Simulation summary

Crystal  Space group  experimental value  Theory  Atomic volume [Å³ per atom]
SiS2-type BeBr$_{2}$  -  volume = 26.77 Å³/atom (diffraction)  PBEsol+D3  25.1
L12 Fe$_{3}$Pt  Pm$\bar{3}$m  volume = 12.97 Å³/atom (diffraction)  PBE  13.1
α-cristobalite SiO$_{2}$  P4$_{1}$2$_{1}$2  volume = 14.36 Å³/atom (301 K, diffraction)  SevenNet-0 (machine-learned potential)  15.4
Ga2InN3  P-3m1  -  PET-MAD-S 1.6 (machine-learned potential)  10.4
As1 Ga2 In3 Sb4  R3m  -  PET-OMat-S (machine-learned potential)  32.5
Ni1 Pt1 Si2  Pmn2$_{1}$  -  PBE  13.9
Co3S4  Fd-3m  volume = 14.91 Å³/atom (diffraction)  r2SCAN  14.2
Ni2GeSi  P21/m  -  PET-OMat-S (machine-learned potential)  12.9
Al1 In1 Mg1 N4 Ti1  P3m1  -  PBE  12.3
Hf4ZrCN4  Imm2  -  rev-vdW-DF2  11.8
MnZnTe2  Pnnm  -  LDA  20.2
Hg2 S1 Se2 Te2 Zn3  Cm  -  Stillinger-Weber (force field)  26.1
4H-ZnSe  P63mc  ZnSe (F-43m): volume = 22.76 Å³/atom (diffraction)  r2SCAN  22.7
BaTeS2  P-421m  -  SevenNet-0 (machine-learned potential)  29.1
Ag2 F3 N3 Nb2  C2  -  PBEsol  12.7
In6WO12  R-3  volume = 12.19 Å³/atom (diffraction)  MACE-MPA-0 (machine-learned potential)  12.9
AlGa3P2As2  R3m  -  r²SCAN+rVV10  21.3
Ag1 Co1  P$\bar{6}$m2  -  PBEsol  13.8
Si2 Ta1 Ti1  R$\bar{3}$m  -  PET-OMat-S (machine-learned potential)  16.8
Co2Ni2AsP3  Pmm2  -  PET-OMat-S (machine-learned potential)  12.7
Ag1 Au1 Cu2 La4 Se8  P2  -  SevenNet-0 (machine-learned potential)  25.3
Zn2STe  R3m  -  Stillinger-Weber (force field)  24.3
MgZnO2  Cm  -  rigid-ion Morse (force field)  11.8
Al2 Ga1 Li3 O6  C2/m  -  PBE  8.7